Computed values

We ran r2SCAN on Ca3BAsO3 [P6_3/mmc, hexagonal] and found that its atomic volume is 16.9 A^3/atom.
We ran r2SCAN on BaCoNiAs2 [I-4m2, tetragonal] and found that its density is 6.747 g cm⁻³, its mean distance to the closest neighbouring atom is 2.554 Å, its unit-cell edge length a is 3.998 Å, its unit-cell parameter c is 12.47 Å and its ⟨dNN⟩ (As site, 4-fold coordination) is 2.342 Å.
When LaHf2Cu3In6 [C2/m, monoclinic] is calculated with HSE06, the ΔHf is -0.18 eV atom⁻¹.
When HfScTi2P2 [P4mm, tetragonal] is calculated with r2SCAN, the density is 6.497 g cm⁻³, the mean distance to the closest neighbouring atom is 2.635 Å, the mean nearest-neighbour (NN) distance of scandium for a coordination number of 5 is 2.721 Å and the mean nearest-neighbour (NN) distance of hafnium for a coordination number of 5 is 2.721 Å.
When Hf3N2 [R3m] is calculated with PBEsol, the ΔHf is -1.48 eV atom⁻¹.
We ran HSE06 on Ag3AsSe4 [P-43m, cubic] (remark: without LO-TO splitting) and found that its top zone-centre optical mode is 265 cm-1.
We ran PBEsol on RbCsY2Se4 [P-6m2, hexagonal] and found that its hole effective mass mh* harmonically averaged over directions is 0.546 m_e, its polycrystalline shear modulus in the Voigt-Reuss-Hill approximation is 23.23 GPa, its isotropic Young's modulus in the Voigt–Reuss–Hill (VRH) scheme is 58.07 GPa, its elastic stiffness coefficient c11 is 68.31 GPa and its elastic stiffness coefficient c12 is 24.01 GPa.
When SrLuZn2Si2 [P-3m1] is calculated with PBEsol, the atomic volume is 20.4 A^3/atom.
We ran PBEsol+D3 on Mg3ZnGe2O8 [R-3m, rhombohedral] (on the lattice of Mg3ZnSi2O8) and found that its calculated band gap Eg is 2.83 eV.
When Mg3N2 [R-3c, rhombohedral] (-0.5% uniaxial strain along [0001]) is calculated with r2SCAN, the unit-cell edge length a is 5.383 Å, the unit-cell parameter c is 14.18 Å, the density is 2.826 g cm⁻³, the mean distance to the closest neighbouring atom is 2.085 Å, the shortest bond length from Mg to its first coordination sphere is 2.085 Å and the longest center-to-vertex distance in the Mg coordination polyhedron is 2.194 Å. Measurements on unstrained Mg3N2 (Ia-3) find a density of 2.712 g/cm³ (298 K).
We ran LDA on BAs [R-3m, rhombohedral] (on the lattice of BP) and found that its calculated minimum direct band gap is 2.299 eV. When unstrained BAs (zinc blende, F-43m) is measured, the smallest direct gap is 4.12 eV (300 K, spectroscopic ellipsometry).
We ran r2SCAN on TiP-type ZrAs (at 10 GPa) and found that its DOS within ~0.2 eV of EF is 0.284 states/eV per atom.